First-principles data

* ordered Cs0.5K0.5I [P-3m1]: r²SCAN calculated smallest direct gap 4.399 eV
* PbSnO3 [I4/m], -3% biaxial strain in the (001) plane: HSE06@PBE calculated smallest direct gap 2.881 eV [experiment: unstrained PbSnO3 (Fd-3m): band gap = 2.8 eV (powder, UV-vis diffuse reflectance)]
* Ba2PbSn3O9 [P4/mmm]: HSE06 calculated smallest direct gap 2.825 eV
* indium gallium yttrium nitride (In2GaYN4) [Pm], +2% strain along the [001] axis, no transverse cell relaxation: LDA calculated smallest direct gap 0.612 eV